Simulation summary

Task: estimate the GFN1-xTB (tight binding) result for PbGeSi$_4$N$_8$ (I-4) (remark: without LO-TO splitting).
Answer: ω$_{max}$(Γ) 870 cm^-1

Task: estimate the DFT (PBE) result for zinc-blende SiGe ((001) plane strained biaxially by -1.5%) (remark: without LO-TO splitting).
Answer: ω$_{max}$(Γ) 408 cm^-1
When Si0.5Ge0.5 (diamond-type random alloy, Fd-3m) is measured, the highest zone-centre phonon is 490 cm⁻¹ (film, 300 K, Raman scattering).

Q: What does DFT (PBE) give for a nanosheet of GeSb$_2$Se$_4$ (remark: without LO-TO splitting)?
A: The ω$_{max}$(Γ) is 212 cm^-1.

Task: estimate the MACE-MPA-0 (machine-learned potential) result for HgMnS$_2$ (P3m1) (remark: without LO-TO splitting).
Answer: ω$_{max}$(Γ) 266 cm^-1

Task: estimate the DFT (PBEsol) result for defect chalcopyrite mercury thiogallate ((001) plane strained biaxially by +1.5%) (remark: without LO-TO splitting).
Answer: ω$_{max}$(Γ) 353 cm^-1

Task: estimate the PET-OMat-S (machine-learned potential) result for MnFe2 (Fmmm) (remark: without LO-TO splitting).
Answer: ω$_{max}$(Γ) 278 cm^-1

Task: estimate the DFT (PBEsol) result for W$_3$MoO$_{12}$ (Pmm2) ((001) plane strained biaxially by -0.8%) (remark: without LO-TO splitting).
Answer: ω$_{max}$(Γ) 1052 cm^-1

Q: What does DFT (PBE) give for NbCoPb (F-43m) ((110) plane strained biaxially by +4.5%, remaining dimensions unchanged) (remark: without LO-TO splitting)?
A: The ω$_{max}$(Γ) is 185 cm^-1.

Q: What does SevenNet-l3i5 (machine-learned potential) give for Sc$_3$TiO$_6$ (P-62m) (remark: without LO-TO splitting)?
A: The ω$_{max}$(Γ) is 600 cm^-1.

Q: What does EAM (force field) give for PdPtNi2 (Cmmm) (remark: without LO-TO splitting)?
A: The ω$_{max}$(Γ) is 270 cm^-1.

Task: estimate the GFN1-xTB (tight binding) result for 4H-Ag (P63/mmc) (remark: without LO-TO splitting).
Answer: ω$_{max}$(Γ) 164 cm^-1

Task: estimate the DFT-LDA result for SnGeSeTe (Pmm2) (-0.75% biaxial strain in the (001) plane) (remark: without LO-TO splitting).
Answer: ω$_{max}$(Γ) 167 cm^-1